First-principles data

- LaY3O6 (No. 146): DFT-HSE06 calculated minimum direct band gap 5.989 eV
- RbInW2O8 (No. 164): GW (G0W0 from r2SCAN) calculated minimum direct band gap 6.999 eV
- As2SSe2 (No. 166), -1.5% biaxial strain in the (0001) plane: HSE06+D3(BJ) calculated minimum direct band gap 0.779 eV, strain energy per atom 4.812 meV per atom, ⟨σ∥⟩ (tension positive) -2.498 GPa
- Mg2Zn2SSe3 (R3m): DFT-HSE06 calculated minimum direct band gap 2.738 eV
- Sn6SiO8 (No. 216), at 7.5 GPa: HISS calculated minimum direct band gap 2.103 eV
- Mg2CuAlSe4 (No. 121), -3% biaxial strain in the (100) plane: AM05 calculated minimum direct band gap 1.495 eV
- K3ClBr2 (No. 164), at 1.5 GPa: DFT-r2SCAN calculated minimum direct band gap 5.377 eV
- CaIn2As2 (R-3m): r2SCAN0 calculated minimum direct band gap 1.141 eV
- K3NaSe2 (P-4m2): DFT (LDA) calculated minimum direct band gap 1.878 eV
- LaScCN2O2 (No. 156), on the lattice of LaYCN2O2: r2SCAN+rVV10 calculated minimum direct band gap 3.317 eV
- MgHfIrAl (No. 216): B3PW91 calculated minimum direct band gap 2.398 eV, median photon energy hν for optical transitions 4.593 eV
- rutile GeO2 (P42/mnm): LAK calculated minimum direct band gap 2.662 eV; vs expt.: band gap = 4.6 eV (rutile, single crystal, spectroscopic ellipsometry)